- Ti₂VSnSe₈ [P3̄m1, trigonal]: LDA net magnetic moment 0.0 μB/atom
- Mg₆Mn₁₆Ge₆Si [Fm3̄m, cubic]: PBE net magnetic moment 1.4 μB/atom
- La₂TiBiO₆ [R3, rhombohedral]: r2SCAN net magnetic moment 0.1 μB/atom
- LiMnPO₄ (lithium manganese phosphate) [Fdd2, orthorhombic]: PBE (remark: not the ground state) net magnetic moment 0.7 μB/atom
- A15 vanadium-gallium: PBE net magnetic moment 0.2 μB/atom
- FePt₂Mn [P4/mmm, tetragonal]: PBEsol (remark: not the ground state) net magnetic moment 1.7 μB/atom
- ordered Hf₀.₅Ti₀.₅MoO₄ [P2/m, monoclinic]: r2SCAN+D3(BJ) net magnetic moment 0.3 μB/atom
- CoCu [P3m1], on the lattice of CoAl: WC net magnetic moment 0.9 μB/atom
- RbKCrF₅ [C2/m, monoclinic]: PBE+U net magnetic moment 0.0 μB/atom
- Cu3Au-type Ni₃Mn: PBE net magnetic moment 1.2 μB/atom; vs measured: saturation moment per atom 1.1 μB (Cu3Au type, 0 K, ordered)
- SrVAs₂ [P2₁/c, monoclinic]: WC net magnetic moment 0.2 μB/atom
- beta-FeB [Pnma], +2% biaxial strain in the (001) plane, other dimensions held: PBE net magnetic moment 0.6 μB/atom; vs measured: unstrained FeB (FeB type, Pnma): saturation moment per atom 0.56 μB (bulk magnetic measurements)
- L12 Co₃Pt: r2SCAN net magnetic moment 1.6 μB/atom
- MnFeSSe, sheet, +2.4% uniaxial strain in its plane, at right angles to a shortest lattice vector: HSEsol (remark: doubtful) net magnetic moment 0.2 μB/atom
- VNbO₄ [Cmmm, orthorhombic]: PBEsol net magnetic moment 0.3 μB/atom
- MoReTe₄ [P6̄m2, hexagonal]: LDA net magnetic moment 0.0 μB/atom
- V3Mn3Sn2 [Pm], -2% uniaxial strain along [010]: LDA net magnetic moment 0.3 μB/atom
- Fe₃C₄ [Fd3̄m, cubic]: PBE net magnetic moment 0.4 μB/atom
- LiPbV₂F₉ [C2/c, monoclinic]: PBE+U net magnetic moment 0.0 μB/atom
- FeCoPtNi [Pmmm], -2% biaxial strain in the (001) plane: PBEsol net magnetic moment 1.4 μB/atom; vs measured: unstrained Fe0.25Co0.25Ni0.25Pt0.25 (alloy, Fm-3m): saturation moment per atom 1.464 μB (magnetization isotherm at 50 K)
- AgFeHf₂O₆ [R3, rhombohedral]: r2SCAN+rVV10 net magnetic moment 0.5 μB/atom
- TlMnO2F2 [C2/c]: PBE+U net magnetic moment 0.7 μB/atom
- Fe₂PbGeI₂, atomically thin sheet: PBEsol net magnetic moment 0.9 μB/atom
- LaFe₃Si₂ [P6/mmm, hexagonal], (0001)-layered antiferromagnetic order: PW91 net magnetic moment 0.0 μB/atom